DFT results

AgAlCl$_{6}$CsFr in F$\bar{4}$3m
functional: r2SCAN+rVV10+SOC
volume: 26.4 Å³/atom

AgGa$_{2}$LiTe$_{4}$ in I$\bar{4}$, +1.2% uniaxial strain along [110]
functional: DFT (PBEsol)
volume: 29.6 Å³/atom

GaIn$_{2}$Sc$_{3}$ in P4/mmm
functional: DFT (r2SCAN)
volume: 21.0 Å³/atom

titanium (Ti) in P6/mmm
functional: PET-MAD-S 1.6 (machine-learned potential)
volume: 17.1 Å³/atom
measured: Ti (P63/mmc): volume = 17.64 Å³/atom (diffraction)